First-principles data

DFT-r2SCAN run on La2PtGe in P21/m finished: density ρ = 8.46 g/cm³, energy relative to the most stable decomposition products = 36 meV atom⁻¹, cohesive energy = 5.45 eV/atom, DOS at E_F = 0.30 per eV per atom
DFT-HSE06 run on CaAl2P2 in P63/mmc finished: enthalpy of formation = -0.86 eV/atom
r²SCAN+rVV10 run on Fe6Ga in R-3m finished: cell volume per atom = 11.8 Å³/atom
BSE on r²SCAN run on IrP3O9 in P-1 finished: linear dichroism in P K-edge XAS = 0.87 Mb, E_CBM − E_peak for the first P K-edge XANES peak (BSE) = -0.1 eV
r²SCAN+D4 run on orthorhombic GeS in Pnma finished: cell volume per atom = 21.3 Å³/atom [measured: volume = 20.48 Å³/atom (diffraction)]
r²SCAN+rVV10 run on PaP2 in P4/nmm finished: calculated electronic band gap = 0.00 eV
DFT-r2SCAN run on RbBS2 in R-3c finished: density ρ = 2.42 g/cm³, energy relative to the most stable decomposition products = -44 meV atom⁻¹, cohesive energy = 4.22 eV/atom
HSE06, with r²SCAN's spin-orbit correction run on YRhO3 in Pnma finished: calculated absorber energy bandgap (E_g) in the photodiode = 2.61 eV